First-principles data

We ran PBEsol on the (11-20) surface of alpha-Zr (space group P63/mmc) (8.0 Å film) and found that its electron work function is 3.16 eV. In experiments on Zr (α, P63/mmc), the work function is 4.05 eV.

When the (001) face of orthorhombic Mo2 W1 (space group Fmmm, No. 69) (19.9 Å thick film) is calculated with PBE, the electron work function is 4.55 eV.

We ran LDA on a nanosheet of rhombohedral TiTe2 (titanium(IV) telluride) (space group R3m, No. 160) (4-layer-thick film) (remark: doubtful) and found that its electron work function is 5.38 eV. In experiments on TiTe2 (1T-CdI2 type, P-3m1), the work function is 5.5 eV ((001) face, very-low-energy electron diffraction).

When the (010) surface of TiNbB2 (space group Amm2) (9.8 Å film) is calculated with LDA, the electron work function is 4.15 eV.

When the (10-10) face of trigonal Mg2Pb (dimagnesium plumbide) (space group P-3m1, No. 164) (11.7 Å thick film) is calculated with r²SCAN, the electron work function is 3.62 eV.

We ran PBE on a (111) thin film of Ta (elemental tantalum) (t ≈ 10 Å, outermost Ta atoms replaced with Ti) and found that its electron work function is 3.46 eV.

When the (10-10) face of C14 Laves phase KAu2 (space group P63/mmc, No. 194) (5.0 Å thick film) is calculated with PW91, the electron work function is 3.22 eV.

When the (100) face of orthorhombic Ge2 Si4 W3 (space group Fmm2, No. 42) (6.9 Å thick film) is calculated with PBE, the electron work function is 4.32 eV.

When the (110) face of tetragonal MoB (molybdenum monoboride) (space group I41/amd, No. 141) (4.4 Å thick film) is calculated with r²SCAN, the electron work function is 4.70 eV.

We ran PBEsol on the (100) surface of RuAl2 (space group I4/mmm) (7.9 Å film) and found that its electron work function is 4.41 eV.

When the (110) surface of LiIn (space group Pm-3m) (4.7 Å film) is calculated with r²SCAN, the electron work function is 3.58 eV.

We ran LDA on the (001) face of tetragonal N2 Nb1 Ti1 (space group I41/amd, No. 141) (6.5 Å thick film) and found that its electron work function is 3.10 eV.